Calculated properties

Calculations on ScNbCl8 (P2, monoclinic) with PBE+D3(BJ) (remark: doubtful) yield a directionally averaged hole effective mass (harmonic mean) of 2.206 m_e.
With rSCAN, we obtain for LiCrO2 (C2/m) a directionally averaged hole effective mass (harmonic mean) of 2.413 m_e and a maximum spin magnetic moment on a single atom of 2.770 μB. In experiments on LiCrO2 (R-3m), the ordered moment is 2.68 μB (for Cr, neutron diffraction).
Calculations on PbCdSe2 (R3m) with PBEsol+D3(BJ) yield a directionally averaged hole effective mass (harmonic mean) of 0.562 m_e.
Calculations on Ga3B2P5 (R3m, rhombohedral) with GGA-PBE yield a directionally averaged hole effective mass (harmonic mean) of 0.245 m_e.
Calculations on normal spinel MnGa2O4 with GGA-PBE (remark: not the ground state; doubtful) yield a directionally averaged hole effective mass (harmonic mean) of 0.910 m_e.
With rev-vdW-DF2, we obtain for SnGeO2 (Cmc21, orthorhombic) (under 3 GPa pressure) a directionally averaged hole effective mass (harmonic mean) of 1.050 m_e.
Calculations on HfZrO4 (Pc) (+1% uniaxial strain along [001]) with DFT-LDA yield a directionally averaged hole effective mass (harmonic mean) of 1.843 m_e.
Calculations on Mg4SnSiO8 (F-43m, cubic) with DFT-LDA (remark: doubtful) yield a directionally averaged hole effective mass (harmonic mean) of 3.355 m_e.
With GGA-PBEsol, we obtain for rhombohedral BaTiO3 (remark: doubtful) a directionally averaged hole effective mass (harmonic mean) of 1.879 m_e.
Calculations on Y2ScGaN4 (P4mm, tetragonal) with GGA-PBE yield a directionally averaged hole effective mass (harmonic mean) of 0.365 m_e.
Calculations on SnSiC2 (P3m1, trigonal) (-2.4% biaxial strain parallel to (0001)) with RPBE yield a directionally averaged hole effective mass (harmonic mean) of 0.489 m_e.
With GGA-PBE, we obtain for In3AlO6 (R3, rhombohedral) (remark: doubtful) a directionally averaged hole effective mass (harmonic mean) of 2.732 m_e.
Calculations on SrTi2GeO6 (P4/mmm, tetragonal) (under 4 GPa pressure) with GGA-PBEsol (remark: doubtful) yield a directionally averaged hole effective mass (harmonic mean) of 1.254 m_e.
With GGA-PBEsol, we obtain for Cs3Rb2Br2I3 (I4/mmm, tetragonal) (+2.4% axial strain in the [001] direction) a directionally averaged hole effective mass (harmonic mean) of 1.074 m_e, a ΔE vs. the undeformed cell of 1.956 meV/atom and a σ_uniaxial (tensile > 0) of 0.520 GPa.
Calculations on BaSrTi2O6 (Fm-3m) (-1.2% biaxial strain in the (001) plane) with GGA-PBE (remark: doubtful) yield a directionally averaged hole effective mass (harmonic mean) of 1.163 m_e.
With GGA-PBEsol, we obtain for BaAl2HfO6 (P4/mmm, tetragonal) (remark: doubtful) a directionally averaged hole effective mass (harmonic mean) of 1.995 m_e.
With AM05, we obtain for HfSn2SiO8 (P3m1, trigonal) a directionally averaged hole effective mass (harmonic mean) of 3.220 m_e.
Calculations on WMoTe4 (P-6m2, hexagonal) (+4.5% biaxial strain parallel to (0001)) with GLLB-SC (remark: doubtful) yield a directionally averaged hole effective mass (harmonic mean) of 1.308 m_e.
With non-SCC DFTB+LJ (tight binding), we obtain for h-BN (P63/mmc, hexagonal) (+2% biaxial strain parallel to (0001)) (remark: doubtful) a directionally averaged hole effective mass (harmonic mean) of 1.033 m_e.
Calculations on Ba2SrTi3O9 (Cmmm, orthorhombic) (-0.75% axial strain in the [001] direction) with GGA-PBE (remark: doubtful) yield a directionally averaged hole effective mass (harmonic mean) of 1.207 m_e.
Calculations on WGePbO6 (P2, monoclinic) (under 0.5 GPa pressure) with GGA-PBE yield a directionally averaged hole effective mass (harmonic mean) of 2.778 m_e.
With vdW-DF-C09, we obtain for HfZrO3S (Pmm2) (remark: doubtful) a directionally averaged hole effective mass (harmonic mean) of 1.062 m_e.
Calculations on InGaAlP3 (P3m1, trigonal) (+2.25% biaxial strain parallel to (11-20), zero out-of-plane strain) with PBE+D3(BJ) yield a directionally averaged hole effective mass (harmonic mean) of 0.248 m_e.
Calculations on Al5PAs2Sb2 (Cm, monoclinic) (+2.4% axial strain in the [001] direction) with PBE+D3(BJ) (remark: doubtful) yield a directionally averaged hole effective mass (harmonic mean) of 0.337 m_e.
With DFT-LDA, we obtain for Sn2GeSiO8 (I-4, tetragonal) (remark: doubtful) a directionally averaged hole effective mass (harmonic mean) of 8.396 m_e.
With r²SCAN, we obtain for SiGe (R-3m, rhombohedral) (+1.5% axial strain in the [0001] direction) a directionally averaged hole effective mass (harmonic mean) of 0.164 m_e.
Calculations on orthorhombic ZnGeN2 (-1.5% biaxial strain parallel to (001)) with GGA-PBE yield a directionally averaged hole effective mass (harmonic mean) of 0.486 m_e.
Calculations on Cs5RbBr6 (P2/m, monoclinic) (-1.6% axial strain in the [100] direction) with PW91 (remark: doubtful) yield a directionally averaged hole effective mass (harmonic mean) of 1.341 m_e.
With r²SCAN, we obtain for Mo2SSe3 (P3m1, trigonal) (+3.6% strain along [0001], no Poisson relaxation) a directionally averaged hole effective mass (harmonic mean) of 1.383 m_e.
Calculations on Ga4AlAs5 (R3m) (on the lattice of Ga4AlP5) with r²SCAN+rVV10 yield a directionally averaged hole effective mass (harmonic mean) of 0.181 m_e.
With DFT-LDA, we obtain for SnGe3Se4 (Pm, monoclinic) (+1.5% biaxial strain parallel to (001), zero out-of-plane strain) a directionally averaged hole effective mass (harmonic mean) of 0.471 m_e.
Calculations on GeSi3O8 (C2, monoclinic) (+1% biaxial strain parallel to (001)) with GGA-PBEsol yield a directionally averaged hole effective mass (harmonic mean) of 2.344 m_e.